{"compound": "In3GaSe4", "space_group": "Pmm2", "method": "DFT-LDA", "computed largest energy gap near the Fermi level [eV]": 0.300, "computed electronic gap between occupied and empty levels [eV]": 0.300}
{"compound": "As2 Ga1 In5 P4", "space_group": "P3m1", "system": "neutral arsenic-on-indium antisite (AsIn) (site 5 of 5), 36 atoms per supercell", "method": "hybrid DFT (HSE06)", "computed largest energy gap near the Fermi level [eV]": 0.355, "computed electronic gap between occupied and empty levels [eV]": 0.355, "total spin magnetic moment of the cell [μ_B]": 0.000, "largest atomic spin magnetic moment [μ_B]": 0.000}
{"compound": "2H-CuAlO2", "space_group": "P63/mmc", "system": "Tl substituting for Al, 1 in 18", "method": "hybrid DFT (HSE06)", "computed largest energy gap near the Fermi level [eV]": 3.116, "computed electronic gap between occupied and empty levels [eV]": 3.116}
{"compound": "Al1 Ga1 O3", "space_group": "Cm", "system": "mercury on the gallium site (HgGa) (site 2 of 3), sublattice concentration 1/9", "method": "hybrid DFT (HSE06)", "computed largest energy gap near the Fermi level [eV]": 2.379, "computed electronic gap between occupied and empty levels [eV]": 1.476, "total spin magnetic moment of the cell [μ_B]": 1, "largest atomic spin magnetic moment [μ_B]": 0.251, "experimental value": "Al1 Ga1 O3 (alloy, R-3c): band gap = 6.45 eV (film, XPS energy-loss onset)"}
{"compound": "Ag1 Br6 Fr2 Lu1", "space_group": "Fm-3m", "system": "neutral interstitial hydrogen (H_{i}), 30 atoms per supercell", "method": "DD-RSH-CAM", "computed largest energy gap near the Fermi level [eV]": 5.074, "computed electronic gap between occupied and empty levels [eV]": 5.074, "total spin magnetic moment of the cell [μ_B]": 1, "largest atomic spin magnetic moment [μ_B]": 0.828}
{"compound": "chalcopyrite MgSiAs2", "space_group": "I-42d", "system": "Nb substituting for Mg, 1 in 16", "method": "HLE16", "computed largest energy gap near the Fermi level [eV]": 0.742, "computed electronic gap between occupied and empty levels [eV]": 0.000, "experimental value": "undoped MgSiAs2 (I-42d): band gap = 1.83 eV"}
{"compound": "Cs2 H2 S1 Se1", "space_group": "P1", "system": "neutral vacancy on the hydrogen sublattice (VH) (next to 1 S), 36 atoms per supercell", "method": "hybrid DFT (HSE06)", "computed largest energy gap near the Fermi level [eV]": 2.364, "computed electronic gap between occupied and empty levels [eV]": 1.483, "total spin magnetic moment of the cell [μ_B]": 1}
{"compound": "scheelite-type BaWO4", "space_group": "I41/a", "method": "hybrid DFT (HSE06)", "computed largest energy gap near the Fermi level [eV]": 6.275, "computed electronic gap between occupied and empty levels [eV]": 6.275}
{"compound": "As3 Ga4 Sb1", "space_group": "I-42m", "system": "silicon on the gallium site (SiGa), sublattice concentration 1/20", "method": "hybrid DFT (HSE06)", "computed largest energy gap near the Fermi level [eV]": 0.879, "computed electronic gap between occupied and empty levels [eV]": 0.000, "experimental value": "GaAs0.75Sb0.25 (alloy, F-43m): band gap = 1.08 eV (film, 300 K, photoemission)"}
{"compound": "At1 Br3 Tl4", "space_group": "Cmmm", "system": "lead on the thallium site (PbTl) (next to 2 At and 4 Br), sublattice concentration 1/16", "method": "DFT (r2SCAN)", "computed largest energy gap near the Fermi level [eV]": 2.054, "computed electronic gap between occupied and empty levels [eV]": 0.000}
{"compound": "chalcopyrite cadmium silicon diarsenide", "space_group": "I-42d", "system": "sulfur on the arsenic site (SAs), sublattice concentration 1/16", "method": "DFT (r2SCAN)", "remark": "doubtful: a missing or small moment may come from starting with too little spin, or none", "computed largest energy gap near the Fermi level [eV]": 0.857, "computed electronic gap between occupied and empty levels [eV]": 0.000, "experimental value": "undoped CdSiAs2 (chalcopyrite, I-42d): band gap = 1.55 eV (298 K, direct)"}
{"compound": "AgTe3I", "space_group": "Pmna", "method": "DFT (PBEsol)", "computed largest energy gap near the Fermi level [eV]": 0.720, "computed electronic gap between occupied and empty levels [eV]": 0.720}
{"compound": "Bi1 Mg1 Rb1", "space_group": "P4/nmm", "system": "neutral vacancy on the magnesium sublattice (VMg), 24 atoms per supercell", "method": "DFT (r2SCAN)", "remark": "doubtful: the moment doesn't fit the electron count, so bands are partly filled on this k-mesh", "computed largest energy gap near the Fermi level [eV]": 0.484, "computed electronic gap between occupied and empty levels [eV]": 0.000}
{"compound": "F3 H1 Na4", "space_group": "Pm-3m", "method": "hybrid DFT (HSE06)", "computed largest energy gap near the Fermi level [eV]": 6.797, "computed electronic gap between occupied and empty levels [eV]": 6.797}
{"compound": "Al1 N6 Sc3 Y2", "space_group": "Pm", "system": "neutral vacancy on the yttrium sublattice (VY) (site 1 of 2), 24 atoms per supercell", "method": "hybrid DFT (HSE06)", "computed largest energy gap near the Fermi level [eV]": 1.708, "computed electronic gap between occupied and empty levels [eV]": 0.000}
{"compound": "Al1 As3 Ga5 Sb3", "space_group": "Cm", "system": "tellurium on the arsenic site (TeAs) (site 3 of 3), sublattice concentration 1/9", "method": "hybrid DFT (HSE06)", "computed largest energy gap near the Fermi level [eV]": 0.847, "computed electronic gap between occupied and empty levels [eV]": 0.000}
{"compound": "cubic ZnS", "system": "B dopant on a Zn site, 1/27 substitution", "method": "DD-RSH-CAM", "computed largest energy gap near the Fermi level [eV]": 3.114, "total spin magnetic moment of the cell [μ_B]": 1, "largest atomic spin magnetic moment [μ_B]": 0.102, "experimental value": "undoped ZnS (zincblende, F-43m): band gap = 3.66 eV (300 K)"}
{"compound": "clinopyroxene magnesium metagermanate", "space_group": "C2/c", "system": "lead on the magnesium site (PbMg) (site 1 of 2), 25% Pb substitution", "method": "DSH", "computed largest energy gap near the Fermi level [eV]": 5.234, "computed electronic gap between occupied and empty levels [eV]": 5.234, "experimental value": "undoped MgGeO3 (Pbca): optical gap = 5.68 eV (polycrystal, 295 K, diffuse reflectance)"}
{"compound": "Al7 As6 N1", "space_group": "R3", "system": "silicon on the aluminum site (SiAl) (site 1 of 3), sublattice concentration 1/21", "method": "hybrid DFT (HSE06)", "computed largest energy gap near the Fermi level [eV]": 1.921, "computed electronic gap between occupied and empty levels [eV]": 0.000}
{"compound": "Ga3AlSb4", "space_group": "C2221", "system": "Sn substituting for Sb (next to 4 Ga), 1 in 16", "method": "hybrid DFT (HSE06)", "computed largest energy gap near the Fermi level [eV]": 0.852, "computed electronic gap between occupied and empty levels [eV]": 0.000}
{"compound": "Ga7P2As5", "space_group": "Cm", "system": "neutral As vacancy (site 5 of 5), 28-atom cell", "method": "hybrid DFT (HSE06)", "computed largest energy gap near the Fermi level [eV]": 0.721, "computed electronic gap between occupied and empty levels [eV]": 0.000}
{"compound": "B1 In2 P3", "space_group": "I-4m2", "system": "iron on the indium site (FeIn), sublattice concentration 1/10", "method": "hybrid DFT (HSE06)", "computed largest energy gap near the Fermi level [eV]": 0.584, "computed electronic gap between occupied and empty levels [eV]": 0.584, "largest atomic spin magnetic moment [μ_B]": 1.860}
{"compound": "S7 Se1 Sn3 Zr1", "space_group": "P1", "system": "bromine on the sulfur site (BrS) (site 3 of 7), sublattice concentration 1/14", "method": "HSE06+D3(BJ)", "computed largest energy gap near the Fermi level [eV]": 0.532, "computed electronic gap between occupied and empty levels [eV]": 0.000}
{"compound": "C2 Cr1 O6 Tl1", "space_group": "R-3", "system": "neutral native chromium interstitial (Cr_{i}), 30 atoms per supercell", "method": "r2SCAN+rVV10", "computed largest energy gap near the Fermi level [eV]": 0.831, "computed electronic gap between occupied and empty levels [eV]": 0.831}